First-principles data

| crystal | symmetry | case | experiment | theory | result |
|---|---|---|---|---|---|
| InGeSe | R-3m | - | - | vdW-DF-cx | energy cost of exfoliation per unit area (ΔE_exf) 17.6 meV/Å² |
| Sc4TiN5 | C2/m | - | - | PBEsol+DMFT at 600 K, paramagnetic | DMFT mass enhancement 1.06; γ per formula unit (DMFT) 4.2 mJ/(mol K²); equal-time local moment from DMFT 1.332 Bohr magnetons; DMFT local moment m_loc on long timescales 0.06 Bohr magnetons; paramagnetic DMFT band gap 0.0 eV |
| (100) perovskite NdNiO3 surface | Pnma | - | - | r²SCAN | E_surf 1.47 J/m2 |
| AgTe2 | C2/m | - | - | r²SCAN+rVV10 | average volume per atom 27.2 Å3/atom |
| BaZnO2 | P3121 | - | - | AFQMC on cohesion (with the RPA's size correction) | AFQMC atomization energy per atom 4.468 eV/atom; proportion of the cohesion energy arising from correlation effects 40 % |
| SrSiO3 | P-1 | - | SrSiO3 (C2/c): volume 14.87 Å³/atom (293 K, diffraction) | r²SCAN | average volume per atom 14.2 Å3/atom |
| Cu3PS4 | Pmn21 | - | - | r²SCAN | incompressibility 88 GPa |
| (221) Heusler MgNi2In surface | Fm-3m | spin polarization neglected | - | r²SCAN | E_surf 1.44 J/m2 |
| PaSb2 | P4/nmm | - | - | rev-vdW-DF2 | density 9.69 g cm⁻³; ΔE vs. competing phases -102 meV/atom; DOS at EF 0.92 per eV per atom |
| Cu2GaAlS4 | I-4 | - | - | HSE06 | bulk modulus calculated with the HSE06 hybrid functional 80 GPa; elastic shear modulus μ at the HSE06 level 37 GPa; E (HSE06) 95.5 GPa |
| RuPSe | P21/c | - | - | G0W0 from r²SCAN (with r²SCAN's spin-orbit coupling added) | theoretical smallest direct gap from G0W0 with spin-orbit coupling 1.22 eV; theoretical G₀W₀+SOC gap difference Eg(direct) − Eg(fundamental) 0.58 eV |
| Ti4ZnGa5 | P4/m | - | - | r²SCAN | net spin moment 0.00 Bohr magnetons per atom |